Compound & Symmetry & System & Theory & Remark & Result & lab value \\
\hline
In2VAsO8 & Amm2 & - & r2SCAN & - & density 4.992 g/cc; mean nearest-neighbour distance 1.769 angstrom; a 6.766 angstrom; lattice constant b 5.674 angstrom; unit-cell edge length c 8.379 angstrom; avg. distance from V to its 4 NNs 1.716 angstrom & - \\
VW3 & No. 225 & - & PBEsol & - & electron-phonon coupling strength λ 0.193; electron mean free path (EMFP) at room temperature 22.52 nm & - \\
SnMgP2 & No. 122 & - & LDA & - & calculated minimum direct band gap 1.296 eV & - \\
BaSiF6 & No. 225 & (001) biaxial strain, ε = +3% & r2SCAN+D3(BJ) & - & V/N 21 Å³ per atom & unstrained BaSiF6 (R-3m): volume 13.08 Å³/atom (diffraction) \\
AgIrMg4Ge2 & No. 187 & - & PBEsol & - & ΔHf -0.3 eV/atom & - \\
HgNa3F6 & No. 146 & - & HSE06 & - & ΔHf -2.1 eV/atom & - \\
SnSrSe2 & No. 166 & - & PBEsol & doubtful & average high-frequency dielectric constant 9.543; directionally averaged long-wavelength refractive index 3.089 & - \\
TaHf2Se4Te2 & No. 156 & [1-100] axis strained uniaxially by -1% & LDA & - & density of states within about 0.2 eV of the Fermi energy 0.394 states/eV per atom & - \\